DFT results

BaCaNb2O6 (P4/mmm); MACE-MPA-0 (machine-learned potential); C44: 38.68 GPa; Poisson's ratio from the Hill-averaged bulk and shear moduli: 0.334; v_L (polycrystal): 6.762 km/s; shear sound speed (polycrystalline): 3.376 km/s; elastic Debye temperature θ_D: 471.1 K
SnPtS2Se2, 2D sheet, +2% uniaxial strain in its plane, at right angles to a shortest lattice vector, other dimensions held; r2SCAN meta-GGA (remark: doubtful); conduction band minimum below the vacuum level: 4.63 eV
NbMoO5 (Amm2), -1.5% uniaxial strain along [001]; RPBE; net magnetic moment μ: 0.10 μB/atom
Ba3AsPO8 (R3m), +1.5% uniaxial strain along [0001]; DFT (PBE); directional harmonic mean hole mass ⟨1/m_h*⟩⁻¹: 2.852 m_0; E(ε) − E(0): 0.952 meV atom⁻¹; stress along the uniaxial loading direction (positive for tension): 1.442 GPa
Pt4SSe4Te3 (Cm); r2SCAN+D3(BJ); lattice parameter along the a axis: 21.99 Å; unit cell dimension b: 3.830 Å; lattice parameter c: 6.607 Å; ρ: 9.439 g/cm3; ⟨d_NN⟩: 2.537 Å; lattice angle β of the conventional cell: 107.2 degrees
ordered Ta0.125Nb0.875P (Fmm2); MACE-MPA-0 (machine-learned potential); average volume per atom: 15.5 Å3/atom
MgCd2ZnS4 (P3m1); DFT (PBEsol); static dielectric constant: 8.7
14H-carborundum, -1.5% biaxial strain in the (10-10) plane; PET-OMat-S (machine-learned potential); average volume per atom: 10.2 Å3/atom; vs measured: unstrained SiC (P3m1): volume 10.35 Å³/atom (diffraction)